monoclinic Al2O4Sr, -1.5% equibiaxial strain in (010) / r²SCAN / lattice constant a: 5.090 Å / lattice constant b: 8.921 Å / lattice constant c: 8.326 Å / density: 3.618 g/cm³ / mean distance to the nearest neighbour: 1.856 Å / shortest distance from O to its first shell of neighbours: 1.735 Å [observed: Al2O4Sr (P21): a = 8.447, b = 8.816, c = 5.163 Å (diffraction, on the paper's own axes)]
Ga2NbV2 (P4/mbm), -2.4% uniaxial strain parallel to [110] / r²SCAN / lattice constant a: 6.725 Å / lattice constant c: 3.261 Å / density: 7.530 g/cm³ / mean distance to the nearest neighbour: 2.487 Å / shortest distance from Nb to its first shell of neighbours: 2.630 Å / longest distance from Nb to its first shell of neighbours: 3.261 Å